rocksaline MgWN2 by r2SCAN meta-GGA => volume 9.7 A^3/atom
tetragonal RbGeO (#139), P = 3 GPa by r2SCAN meta-GGA => volume 23.5 A^3/atom
Br (I-43m) by r2SCAN+D3(BJ) => volume 55.7 A^3/atom; vs observed: Br (Cmce): volume 31.89 Å³/atom (5 K, diffraction)
rhombohedral Sr3Ca5Ni2S12 (#155), (11-20) biaxial strain, ε = -0.8% by r2SCAN meta-GGA => volume 21.8 A^3/atom
Ga7P6Sb (R3m) by GGA-PBEsol => volume 21.2 A^3/atom
trigonal Cr2PdTe6 (#162), P = 8 GPa by OFR2 => volume 22.1 A^3/atom
orthorhombic Co2B (#70) by SevenNet-l3i5 (machine-learned potential) => volume 8.7 A^3/atom; vs observed: Co2B (I4/mcm): volume 8.85 Å³/atom (diffraction)
monoclinic NaMn3O6 (#12) by GGA-PBEsol => volume 11.7 A^3/atom
rhombohedral Ga2AsPO6 (#160) by HSE06 hybrid DFT => volume 12.5 A^3/atom
triclinic CuAgSb2O4 (#1) by GGA-PBEsol (remark: doubtful: it relaxed to a cell whose proportions differ from the given one's by over 8%) => volume 16.4 A^3/atom
La5As3 (P63/mcm) by SevenNet-0 (machine-learned potential) (remark: doubtful: it relaxed to a cell whose proportions differ from the given one's by over 8%) => volume 29.1 A^3/atom
Ba3WO6 (Fm-3m), at 5 GPa by r2SCAN meta-GGA => volume 16.7 A^3/atom